Simulation summary

At the RPA@r²SCAN level, V5W3 [P4/mmm] shows an enthalpy of formation of 0.0 eV atom⁻¹.
At the HSE06 level, Sn₆CoPd [R3̄] shows an enthalpy of formation of 0.0 eV atom⁻¹.
At the r2SCAN level, Sc₂Ge₂Se₇ [C2/m] shows a theoretical density of 4.364 g/cc, an average nearest-neighbor distance of 2.417 angstrom, a unit-cell edge length a of 8.944 angstrom, a cell parameter along the b axis of 11.06 angstrom, a cell parameter along the c axis of 6.212 angstrom and a β (conventional cell) of 102.7 °.
At the rVV10 level, C₂CuN₂Se₂ [C2/m] (under an applied pressure of 1 GPa) shows an atomic volume of 17 Å^3/atom.
At the PBEsol level, MoNbSi [Pnma] (under an applied pressure of 5 GPa) shows an atomic volume of 15 Å^3/atom.
According to PET-OMat-S (machine-learned potential), Ti₂PSb [P6₃/mmc] (-1% uniaxial strain parallel to [112̄0]) has an elastic strain energy of 0.843 meV/atom and a longitudinal stress in uniaxial tension (+) or compression (−) of -1.503 GPa.
At the GLLB-SC level, B₂PAs [R3m] (-2.4% equibiaxial strain in (101̄0)) shows a conduction-band effective mass of 0.31 m₀.
According to HSE06, SnCoCuAg [Pmmm] has a calculated band-gap energy of 0.0 eV.
According to PBEsol, Ta₂S₅ [Cmmm] has an enthalpy of formation of -0.6 eV atom⁻¹.
At the LDA level, SiC [P3̄m1] shows an atomic volume of 10 Å^3/atom. When SiC (R3m) is measured, the volume is 10.33 Å³/atom (diffraction).
According to EAM (force field), NiW₃Zr₂ [C2] (under an applied pressure of 8 GPa) has an atomic volume of 16 Å^3/atom.
According to r²SCAN+D3(BJ), Li₂TeCl₆ [P3̄1m] has an atomic volume of 23 Å^3/atom.